According to PET-OMAD-S (machine-learned potential), WHfN2 (space group P-6m2) has a Voigt–Reuss–Hill shear modulus of 187.3 GPa, an E$_{Hill}$ of 462.9 GPa, an elastic tensor component C$_{11}$ of 559.3 GPa, an elastic tensor component C$_{12}$ of 133.9 GPa, an elastic tensor component C$_{13}$ of 164.8 GPa and an elastic tensor component C$_{33}$ of 579.5 GPa. According to DFT-PBEsol, layered RhLiO$_2$ has a Voigt–Reuss–Hill shear modulus of 51.24 GPa, an E$_{Hill}$ of 136.1 GPa, an elastic tensor component C$_{11}$ of 260.7 GPa, an elastic tensor component C$_{12}$ of 122.8 GPa, an elastic tensor component C$_{13}$ of 76.70 GPa and an elastic tensor component C$_{33}$ of 163.8 GPa. At the DFT-PBE level, cubic Na$_2$O (sodium oxide) (space group No. 225) shows a Voigt–Reuss–Hill shear modulus of 30.63 GPa, an E$_{Hill}$ of 75.17 GPa, an elastic tensor component C$_{11}$ of 104.1 GPa, an elastic tensor component C$_{12}$ of 16.85 GPa, an elastic tensor component C$_{44}$ of 24.10 GPa and a Voigt-Reuss-Hill Poisson ratio ν$_{VRH}$ of 0.227. According to DFT-PBEsol, half-Heusler NiScSb has a Voigt–Reuss–Hill shear modulus of 72.44 GPa, an E$_{Hill}$ of 179.5 GPa, an elastic tensor component C$_{11}$ of 216.7 GPa, an elastic tensor component C$_{12}$ of 63.59 GPa and an elastic tensor component C$_{44}$ of 69.82 GPa. According to PET-OMAD-S (machine-learned potential), rhombohedral NaYO$_2$ (sodium yttrium oxide) (space group No. 166) has a Voigt–Reuss–Hill shear modulus of 47.91 GPa, an E$_{Hill}$ of 121.0 GPa, an elastic tensor component C$_{11}$ of 219.5 GPa, an elastic tensor component C$_{12}$ of 60.77 GPa, an elastic tensor component C$_{13}$ of 33.56 GPa and an elastic tensor component C$_{33}$ of 115.3 GPa. At the DFT-PBEsol level, rhombohedral KYS$_2$ (potassium yttrium sulfide) (space group No. 166) shows a Voigt–Reuss–Hill shear modulus of 30.07 GPa, an E$_{Hill}$ of 74.34 GPa, an elastic tensor component C$_{11}$ of 96.46 GPa, an elastic tensor component C$_{12}$ of 25.83 GPa and an elastic tensor component C$_{13}$ of 25.76 GPa. At the PET-OMAD-S (machine-learned potential) level, tetragonal NbAs (niobium arsenide) (space group No. 109) shows a Voigt–Reuss–Hill shear modulus of 75.11 GPa, an E$_{Hill}$ of 194.0 GPa, an elastic tensor component C$_{11}$ of 242.4 GPa, an elastic tensor component C$_{12}$ of 147.4 GPa, an elastic tensor component C$_{13}$ of 109.9 GPa and an elastic tensor component C$_{33}$ of 195.8 GPa. At the DFT-PBEsol level, orthorhombic AlGaPSb (space group No. 25) (-1.2% uniaxial strain along [010]) shows a Voigt–Reuss–Hill shear modulus of 37.36 GPa, an E$_{Hill}$ of 94.73 GPa, a strain-induced change in total energy of 1.203 meV per atom, a tension-positive uniaxial stress of -1.284 GPa and a Voigt-Reuss-Hill Poisson ratio ν$_{VRH}$ of 0.268. According to DFT-PBEsol, rhombohedral KLaTe$_2$ (potassium lanthanum telluride) (space group No. 166) has a Voigt–Reuss–Hill shear modulus of 15.40 GPa, an E$_{Hill}$ of 38.78 GPa, an elastic tensor component C$_{11}$ of 52.43 GPa, an elastic tensor component C$_{12}$ of 15.34 GPa and an elastic tensor component C$_{13}$ of 17.69 GPa. At the DFT-PBEsol level, NaCl (sodium chloride) shows a Voigt–Reuss–Hill shear modulus of 15.57 GPa, an E$_{Hill}$ of 39.07 GPa, an elastic tensor component C$_{11}$ of 56.67 GPa, an elastic tensor component C$_{12}$ of 11.51 GPa, an elastic tensor component C$_{44}$ of 12.09 GPa and a Voigt-Reuss-Hill Poisson ratio ν$_{VRH}$ of 0.255. Measurements on it find a shear modulus of 14.8 GPa (treated as isotropic solid), a Young's modulus of 38 GPa (cubic, polycrystal, 293 K), a C11 of 49 GPa (rock salt), a C12 of 12.6 GPa (single crystal, 300 K, adiabatic, ultrasonic), a C44 of 12.7 GPa (295 K) and a Poisson's ratio of 0.255 (isotropic average of measured elastic constants). At the PET-OMAD-S (machine-learned potential) level, rock salt KBr (space group No. 225) (at 6 GPa) shows a Voigt–Reuss–Hill shear modulus of 10.83 GPa, an E$_{Hill}$ of 30.00 GPa, an elastic tensor component C$_{11}$ of 105.2 GPa, an elastic tensor component C$_{12}$ of 12.63 GPa, an elastic tensor component C$_{44}$ of 1.41 GPa and a Voigt-Reuss-Hill Poisson ratio ν$_{VRH}$ of 0.385. As measured, KBr (Fm-3m) at ambient pressure has a shear modulus of 8 GPa (polycrystal, 97% dense) and a C44 of 5.05 GPa (adiabatic). As measured, KBr (cubic, Fm-3m) at ambient pressure has a Young's modulus of 26.9 GPa (single crystal). As measured, KBr (rock-salt, Fm-3m) at ambient pressure has a C11 of 34.6 GPa (single crystal, 293 K). As measured, KBr (rocksalt, Fm-3m) at ambient pressure has a C12 of 5.6 GPa and a Poisson's ratio of 0.3. At the PET-OMAD-S (machine-learned potential) level, InP (indium phosphide) shows a Voigt–Reuss–Hill shear modulus of 31.63 GPa, an E$_{Hill}$ of 81.36 GPa, an elastic tensor component C$_{11}$ of 90.39 GPa, an elastic tensor component C$_{12}$ of 49.95 GPa, an elastic tensor component C$_{44}$ of 42.69 GPa and a Voigt-Reuss-Hill Poisson ratio ν$_{VRH}$ of 0.286. Measurements on it find a shear modulus of 36.5 GPa (zincblende, isotropic polycrystal average), a Young's modulus of 92 GPa (zincblende, single crystal, 300 K, any direction within (111) plane, derived from measured elastic constants, ultrasound velocity), a C11 of 102.2 GPa (single crystal, 298 K), a C12 of 56.1 GPa (298 K), a C44 of 46 GPa (single crystal, 298 K) and a Poisson's ratio of 0.292 (isotropic average of measured elastic constants). At the PET-MAD-S 1.6 (machine-learned potential) level, trigonal Nb$_4$Si$_2$CN (space group No. 164) shows a Voigt–Reuss–Hill shear modulus of 105.5 GPa, an E$_{Hill}$ of 270.9 GPa, an elastic tensor component C$_{11}$ of 285.1 GPa, an elastic tensor component C$_{12}$ of 141.8 GPa, an elastic tensor component C$_{13}$ of 173.4 GPa and an elastic tensor component C$_{33}$ of 358.0 GPa. According to PET-OMAD-S (machine-learned potential), AlB2-type NbB2 (space group P6/mmm) has a Voigt–Reuss–Hill shear modulus of 184.1 GPa, an E$_{Hill}$ of 444.4 GPa, an elastic tensor component C$_{11}$ of 523.3 GPa, an elastic tensor component C$_{12}$ of 99.29 GPa, an elastic tensor component C$_{13}$ of 175.4 GPa and an elastic tensor component C$_{33}$ of 344.5 GPa. Experiment gives it a Young's modulus of 630 GPa. According to DFT-PBEsol, rock salt TlI has a Voigt–Reuss–Hill shear modulus of 7.44 GPa, an E$_{Hill}$ of 19.68 GPa, an elastic tensor component C$_{11}$ of 48.27 GPa, an elastic tensor component C$_{12}$ of 3.65 GPa and an elastic tensor component C$_{44}$ of 2.78 GPa. According to PET-OMAD-S (machine-learned potential), zinc-blende BP (space group F-43m) has a Voigt–Reuss–Hill shear modulus of 133.6 GPa, an E$_{Hill}$ of 313.4 GPa, an elastic tensor component C$_{11}$ of 300.2 GPa, an elastic tensor component C$_{12}$ of 89.26 GPa, an elastic tensor component C$_{44}$ of 156.6 GPa and a highest phonon frequency at q = 0 for the cell used in the calculation of 791.9 cm^-1. As measured, it has a shear modulus of 136 GPa, a Young's modulus of 362 GPa (polycrystal, nanoindentation), a C11 of 315 GPa (zincblende), a C12 of 100 GPa (293 K) and a C44 of 160 GPa (293 K).